Calculated properties

Compound, Space group, System, observed, Theory, Remark, Result
full-Heusler HfNi2Sn, -, -, volume = 15.19 Å³/atom (diffraction), SevenNet-0 (machine-learned potential), -, average volume per atom 15.4 Å^3/atom
BaPtGa3, I4mm, "point defect V_Ga^{0} (4-fold site), 25-atom cell, chemical potentials of the pure elements", -, r²SCAN, -, defect formation enthalpy ΔHf 1.27 eV
CoTi2S4, C2/m, "(001) surface, 5.1 Å film", -, LDA, -, density of states within about 0.2 eV of the Fermi energy 0.516 states/eV per atom
sodium orthotitanate, P-1, "point defect O_i^{0}, cell size N_atoms = 36", -, DD-RSH-CAM, -, theoretical max. energy gap near EF 7.451 eV; theoretical electronic gap between occupied and empty levels 7.451 eV
Mg2Cd3STe4, Cm, "point defect Cu_Cd (site 1 of 3), 1 out of 9", -, r²SCAN, -, "unit-cell edge length a 14.87 Å; cell length b 4.435 Å; lattice parameter c 10.98 Å; ⟨dNN⟩ (dopant site, 4-fold coordination) 2.538 Å; volume change per atom -2.181 %"
(11-20)-oriented FeCo3Ni2 surface, P3m1, d_slab = 3.7 Å, -, HSE06, -, net spin moment 1.79 μB/atom
SmBi2O4Br, P4/mmm, "point defect V_Bi^{0}, 32-atom cell, chemical potentials of the pure elements", -, r²SCAN, doubtful: the cell isn't fully relaxed, defect formation enthalpy ΔHf 5.31 eV
platinum diselenide, R-3m, "free-standing 2D crystal, 5-layer-thick film", "PtSe2 (layered 1T, P-3m1): band gap = 0.6 eV (few layers, 2 layers, scanning tunneling spectroscopy)", HSE06, -, theoretical bandgap energy 0.68 eV